At the HISS level, InGaAs2 (space group Pmn21) shows a calculated Eg of 0.97 eV. In experiments on Ga0.5In0.5As (alloy, F-43m), the band gap is 0.75 eV.
According to PBEsol, TiNbCoSi2 (space group I-4m2) (at 5 GPa) has a min. optical phonon freq. at Γ (imag. as negative) of 63.83 cm^-1.
According to SevenNet-0 (machine-learned potential), K3O4Cl (space group I4/mmm) has a cell volume per atom of 21.8 Å3/atom.
According to PBEsol, trigonal Zn6SSe5 (space group P3m1) has an elastic modulus C13 of 39.00 GPa, an elastic modulus C33 of 127.9 GPa, an elastic modulus C44 of 24.13 GPa, a Poisson's ratio (Voigt–Reuss–Hill average) of 0.310, a longitudinal sound speed in the polycrystalline material of 4.500 km/s and a transverse acoustic velocity vT in polycrystalline form of 2.360 km/s.
At the HSE06 level, delta′-Ti2N (space group I41/amd) (remark: without LO-TO splitting) shows a highest-frequency Γ mode without LO–TO splitting of 656 cm^-1.
According to r2SCAN, monoclinic In8SnPb (space group C2/m) (biaxial ε∥ = -2.4%, (010) plane) (remark: without LO-TO splitting) has a highest-frequency Γ mode without LO–TO splitting of 113 cm^-1.
At the LDA level, tetragonal TiSiO4 (space group I-4m2) shows a Voigt–Reuss–Hill shear modulus of 25.71 GPa, a Hill-averaged Young's modulus of 72.07 GPa, a highest Gamma-point phonon wavenumber of the calculated cell of 1166 cm^-1, a Poisson's ratio (Voigt–Reuss–Hill average) of 0.401, a longitudinal sound speed in the polycrystalline material of 9.049 km/s and a transverse acoustic velocity vT in polycrystalline form of 3.673 km/s.
At the SCAN level, cubic Li2PdSb (space group F-43m) shows a cell volume per atom of 15.5 Å3/atom.
According to r2SCAN, trigonal BaAlZn2Ga2 (space group P-3m1) has a formation energy per atom of -0.24 eV per atom.
According to PBEsol on HSE06 bands + spin-orbit coupling, rhombohedral GaBAs2 (space group R3m) (biaxial ε∥ = -0.5%, (10-10) plane) (remark: doubtful: the result may have an error that comes from the set-up or the analysis) has an isotropic average of the electron mobility at T = 300 K of 259.9 cm²/(V s), an average electron mobility in the strained plane at 300 K of 231.1 cm²/(V s), an electron drift mobility at 300 K, perpendicular to the strain plane of 317.5 cm²/(V s), a μh (300 K, directional average) of 891.4 cm²/(V s), an average μh in the strain plane at 300 K of 835.9 cm²/(V s) and an out-of-plane hole mobility at 300 K (normal to the strain plane) of 1002 cm²/(V s).
At the PBEsol+DMFT level, trigonal TaCo2P2 (space group P-3m1) shows a maximum PM-phase persistent d-shell moment of 0.105 μB, a max. instantaneous d moment of 1.353 μB and a quasiparticle mass enhancement of 1.202.
At the LAK level, tetragonal ZrRuIrSi2 (space group I-4m2) shows a formation energy per atom of -0.95 eV per atom.
At the MACE-MPA-0 (machine-learned potential) level, Mo2IrNi (space group Cmmm) shows a formation energy per atom of -0.12 eV per atom.
At the HSE06 level, rhombohedral In6AlAs6P (space group R3m) shows a calculated Eg of 0.67 eV.
According to PET-OMAD-S (machine-learned potential), orthorhombic SrS3 (space group Aea2) has a formation energy per atom of -1.08 eV per atom.
According to PBEsol+SOC, trigonal MnNi3Ga2 (space group P-3m1) (biaxial ε∥ = +1.5%, (0001) plane) has a N(E) within ~0.2 eV of EF of 0.616 states/eV per atom, a largest single-site spin moment (m_max) of 3.393 μB and a magnitude of the largest atomic orbital magnetic moment of 0.014 μB.
According to HSE06, tetragonal Mg2Y2HgAu3 (space group I4mm) (remark: without LO-TO splitting) has a highest-frequency Γ mode without LO–TO splitting of 217 cm^-1.
At the r2SCAN+D4+SOC level, K2NiF4-type Rb2ZnF4 shows a formation energy per atom of -2.87 eV per atom.
At the HSE06 level, trigonal Nb3VW2 (space group P3m1) shows a calculated Eg of 0.00 eV.
According to r2SCAN, monoclinic Sr2PdPtH8 (space group C2/m) has a density ρ of 5.439 g/cm3, an average distance from each atom to its closest neighbor of 1.808 angstrom, a cell length a of 8.220 angstrom, a lattice parameter b of 4.981 angstrom, a c lattice constant of 8.227 angstrom and a ∠(a, c) of the conventional cell of 118.5 degrees.
At the r2SCAN+D4 level, tetragonal Al2S2Te (space group I41md) shows a formation energy per atom of -1.07 eV per atom.
According to HSE06, tetragonal ordered Cd0.2Zn0.8S0.2Te0.8 (space group I-4) (fixed MgZn4STe4 cell) has a calculated lowest direct bandgap of 2.121 eV.
According to PBEsol, orthorhombic ordered W0.5Mo0.5O2 (space group Imm2) has a min. optical phonon freq. at Γ (imag. as negative) of -170.0 cm^-1.
According to HSE06, CaLaS2 (space group R-3m) has a calculated Eg of 0.00 eV.
According to evGW0@r2SCAN, hexagonal YN (space group P63/mmc) (under +4.5% shear between [1-100] and [11-20]) has a calculated lowest direct bandgap of 1.994 eV. When unstrained YN (Fm-3m) is measured, the smallest direct gap is 1.45 eV (powder, optical absorption edge).
At the LDA+SOC level, Ru3Al2Si (space group P4/mmm) (on the lattice of Co3Al2Si) shows a N(E) within ~0.2 eV of EF of 0.472 states/eV per atom.
According to r2SCAN, cubic HfPdAgAl (space group F-43m) has a cell length a of 6.466 angstrom, a density ρ of 10.31 g/cm3, an average distance from each atom to its closest neighbor of 2.800 angstrom, a shortest Hf–neighbor distance in the first coordination shell of 2.800 angstrom and a maximum distance from Hf to its first-shell neighbors of 2.800 angstrom.
According to PBEsol, Y2RuNi3 (space group R-3m) has a formation energy per atom of -0.38 eV per atom.
According to SevenNet-0 (machine-learned potential), orthorhombic Zr2Zn3Ge (space group Pmm2) has a Voigt–Reuss–Hill shear modulus of 26.32 GPa, a Hill-averaged Young's modulus of 73.02 GPa, a Poisson's ratio (Voigt–Reuss–Hill average) of 0.387, a longitudinal sound speed in the polycrystalline material of 4.481 km/s, a transverse acoustic velocity vT in polycrystalline form of 1.922 km/s and an elastic Debye temperature θD of 248.9 K.
According to PBEsol, tetragonal K2TiBr4Cl2 (space group I4/mmm) (remark: without LO-TO splitting) has a highest-frequency Γ mode without LO–TO splitting of 353 cm^-1.
According to PET-OMAD-S (machine-learned potential), tetragonal LaPt2GaGe (space group I4mm) has a formation energy per atom of -0.90 eV per atom.
At the r2SCAN level, rhombohedral NaLi2BiCl6 (space group R3) shows a hole effective mass (harmonic mean over directions) of 2.358 m_0.